Computed values

When Pt2Ru2GeSi3 (Pm) is calculated with GGA-PBEsol, the mean atomic volume is 14 Å^3/atom.
When ZrC (P63/mmc) (at 10 GPa) is calculated with r²SCAN, the mean atomic volume is 13 Å^3/atom. Experiment gives ZrC (Fm-3m) at ambient pressure a volume of 12.98 Å³/atom (298 K, diffraction).
When SnGeSi6 (Amm2) (+0.8% uniaxial strain along [010]) is calculated with PET-MAD-S 1.6 (machine-learned potential), the mean atomic volume is 22 Å^3/atom.
When Sn3PO4F3 (No. 146) is calculated with MACE-MPA-0 (machine-learned potential), the mean atomic volume is 19 Å^3/atom. In experiments on it, the volume is 17.34 Å³/atom (diffraction).
We ran PET-OMat-S+D3(BJ) (machine-learned potential) on TiO2 (No. 154) (+0.75% biaxial strain parallel to (0001)) and found that its mean atomic volume is 18 Å^3/atom. As measured, unstrained TiO2 (P42/mnm) has a volume of 10.41 Å³/atom (diffraction).
We ran GGA-PBEsol on MgZn3O4 (No. 156) (-1.2% biaxial strain parallel to (0001)) and found that its mean atomic volume is 12 Å^3/atom.
We ran DFT-LDA on K2TaVS6 (P4/mmm) and found that its mean atomic volume is 21 Å^3/atom.
We ran DFT-LDA on fcc In and found that its mean atomic volume is 25 Å^3/atom. In the lab, In (I4/mmm) shows a volume of 25.49 Å³/atom (diffraction).
When Au2Ag3Zn3 (No. 99) is calculated with PET-MAD-S 1.6 (machine-learned potential), the mean atomic volume is 16 Å^3/atom.
We ran BLYP on metacinnabar (HgS) and found that its mean atomic volume is 29 Å^3/atom. When it is measured, the volume is 25.05 Å³/atom (diffraction).
We ran RPBE on tetragonal CaTiO3 (+2% biaxial strain parallel to (001)) and found that its mean atomic volume is 12 Å^3/atom. Experiment gives unstrained CaTiO3 (I4/mcm) a volume of 11.76 Å³/atom (298 K, diffraction).
When Li2S (No. 194) is calculated with PBEsol+U, the mean atomic volume is 14 Å^3/atom. Measurements on Li2S (Fm-3m) find a volume of 15.62 Å³/atom (diffraction).
We ran GGA-PBEsol on Li2ZrMoO4 (No. 187) and found that its mean atomic volume is 10 Å^3/atom.
We ran GGA-PBEsol on Li3Fe3PdO8 (No. 166) (+0.8% biaxial strain parallel to (0001)) and found that its mean atomic volume is 10 Å^3/atom.
When 6R-CaSi2 (No. 166) is calculated with GGA-PBE, the mean atomic volume is 22 Å^3/atom. Measurements on CaSi2 (P-3m1) find a volume of 22.25 Å³/atom (diffraction).
We ran GGA-PBEsol on Bi4NO4Br (No. 12) and found that its mean atomic volume is 18 Å^3/atom.
We ran SevenNet-l3i5+D3(BJ) (machine-learned potential) on Cs2PtI6 (No. 225) and found that its mean atomic volume is 41 Å^3/atom. Measurements on Cs2PtI6 (Fm-3m) find a volume of 38.59 Å³/atom (diffraction).
We ran DFT-LDA on Si2GeSn (P3m1) (+1.5% uniaxial strain along [11-20]) and found that its mean atomic volume is 24 Å^3/atom.
We ran SevenNet-0 (machine-learned potential) on CuMo (No. 123) and found that its mean atomic volume is 14 Å^3/atom.
When SnGe3 (Cm) is calculated with GFN1-xTB (tight binding), the mean atomic volume is 26 Å^3/atom.
We ran GGA-PBE on ScInGa2O6 (P-3m1) and found that its mean atomic volume is 12 Å^3/atom.
We ran PET-OMat-S+D3(BJ) (machine-learned potential) on In3Ga4AlTe8 (P3m1) and found that its mean atomic volume is 32 Å^3/atom.
We ran PET-OMat-S (machine-learned potential) on AuIn (No. 123) and found that its mean atomic volume is 21 Å^3/atom.
We ran GGA-PBE on ScAl3N4 (No. 156) and found that its mean atomic volume is 12 Å^3/atom.
When MnFeBO4 (No. 62) is calculated with PBE+U, the mean atomic volume is 11 Å^3/atom.
When cubic LiI (at 1 GPa) is calculated with GGA-PBE, the mean atomic volume is 26 Å^3/atom. In the lab, LiI (Fm-3m) at ambient pressure shows a volume of 27.00 Å³/atom (diffraction).
When Ga3Al3P2N4 (Cm) is calculated with GGA-PBEsol, the mean atomic volume is 13 Å^3/atom.
We ran GGA-PBEsol on FeTaO4 (F222) (+1.6% uniaxial strain along [100]) and found that its mean atomic volume is 12 Å^3/atom.
When PtRuGeSi (No. 6) is calculated with GGA-PBEsol, the mean atomic volume is 15 Å^3/atom.
We ran r²SCAN on Cs2AgYBr6 (No. 139) and found that its mean atomic volume is 36 Å^3/atom.
When InAl2GaS6 (No. 146) is calculated with DFT-LDA, the mean atomic volume is 18 Å^3/atom.
We ran GGA-PBE on fluorite-type CoSi2 and found that its mean atomic volume is 13 Å^3/atom. Measurements on it find a volume of 12.87 Å³/atom (diffraction).